Benchmark for Y5Mo2O12 (C2/m)

Volume. Calculations give 12.93 Å³/atom with DFT-PBEsol, 13.18 Å³/atom with r²SCAN+U, 13.06 Å³/atom with r²SCAN+rVV10, 13.16 Å³/atom with DFT (r2SCAN), 13.38 Å³/atom with DFT-PBE and 13.65 Å³/atom with SevenNet-0 (machine-learned potential). Experiment gives 13.10 Å³/atom (diffraction).